First-principles data

lutetium (P6_3/mmc), +1.5% uniaxial strain along [11-20] by DFT (r2SCAN) → average volume per atom 29.2 Å³/atom [experiment: unstrained Lu (P63/mmc): volume = 29.69 Å³/atom (diffraction)]
β-TiPt by r2SCAN-L → average volume per atom 16.0 Å³/atom [experiment: volume = 16.26 Å³/atom (diffraction)]
Au2In2Sb (P3m1), at 2 GPa by DFT (PBEsol) → average volume per atom 23.2 Å³/atom
Sc3Ni2Zn (P4/mmm) by DFT-LDA → average volume per atom 15.3 Å³/atom
LaAlF6 (Fm-3m), +2% uniaxial strain along [110] by rSCAN → average volume per atom 17.6 Å³/atom
ScAl6GaN8 (P3m1) by DFT (r2SCAN) → average volume per atom 11.0 Å³/atom
NpRh2Si2 (I4/mmm) by SevenNet-l3i5 (machine-learned potential) → average volume per atom 16.4 Å³/atom
InAlS3 (R3c), -1% biaxial strain in the (0001) plane by WC → average volume per atom 19.0 Å³/atom
C7H6ClN3O4S2 (P1) by SevenNet-l3i5+D3(BJ) (machine-learned potential) → average volume per atom 11.1 Å³/atom [experiment: volume = 11.34 Å³/atom (130 K, diffraction)]
C6H6IP (P2_1/m) by optB88-vdW → average volume per atom 12.9 Å³/atom
Ba2Li6In (P-3m1) by PET-OMat-S (machine-learned potential) → average volume per atom 28.8 Å³/atom
VSn (P2_13) by r2SCAN+SOC → average volume per atom 17.7 Å³/atom
chalcopyrite CdGeP2 (I-42d) by vdW-DF-C09 → average volume per atom 22.7 Å³/atom [experiment: volume = 22.15 Å³/atom (diffraction)]
FeCo5Au2N2 (I4/mmm) by DFT (PBEsol) → average volume per atom 10.8 Å³/atom
Ti2CuAl3 (P63/mmc) by PET-OMat-S (machine-learned potential) → average volume per atom 15.3 Å³/atom
ZnTa2O6 (C2), -1.2% biaxial strain in the (001) plane by PET-MAD-S 1.6 (machine-learned potential) → average volume per atom 12.2 Å³/atom [experiment: unstrained ZnTa2O6 (Pbcn): volume = 11.32 Å³/atom (diffraction)]
CoAuAgSn2 (P3m1), spins alternating (0001) planes by DFT (PBEsol) → average volume per atom 18.6 Å³/atom
CaCo7O12 (Im-3) by DFT (PBEsol) (remark: not the ground state) → average volume per atom 8.7 Å³/atom
SrFe2O6 (P6_3/mcm) by PBEsol+U (remark: not the ground state) → average volume per atom 12.3 Å³/atom
Co5Ni2 (I4/mmm), at 2 GPa by DFT (PBEsol) → average volume per atom 10.3 Å³/atom
KLaBr4 (P4/mmm) by BEEF-vdW → average volume per atom 35.9 Å³/atom
HfNb2Si2C5 (R3m), -4.5% biaxial strain in the (0001) plane by DFT (r2SCAN) → average volume per atom 12.2 Å³/atom
Si2GeC3 (Cm), -0.8% biaxial strain in the (100) plane by PET-MAD-S 1.6 (machine-learned potential) → average volume per atom 10.7 Å³/atom
Cs2LiRhF6 (Fm-3m) by MS2 → average volume per atom 15.9 Å³/atom
In4N2PAs (Pmm2), at 1.5 GPa by rMS-RPBEl → average volume per atom 20.9 Å³/atom
CuIn2BiSe2 (I-4m2) by hybrid DFT (HSE06) → average volume per atom 29.0 Å³/atom
Ta11W (Cmmm), +1.5% biaxial strain in the (001) plane by DFT (r2SCAN) → average volume per atom 18.1 Å³/atom
CuZnScSe3 (Cm) by DFT (PBEsol) → average volume per atom 23.1 Å³/atom
ordered Mg0.5Zn0.5CuO2 (Pmm2) by rev-vdW-DF2 → average volume per atom 11.0 Å³/atom
Ir5Sn2 (P4/mmm) by DFT (PBEsol) → average volume per atom 16.8 Å³/atom
C8H7BrO2 (P-1), +2% biaxial strain in the (001) plane by PET-OMAD-S+D3(BJ) (machine-learned potential) → average volume per atom 10.3 Å³/atom [experiment: unstrained C8H7BrO2 (P-1): volume = 10.70 Å³/atom (173 K, diffraction)]
Fe13Ni (Amm2) by PET-OMat-S (machine-learned potential) → average volume per atom 10.3 Å³/atom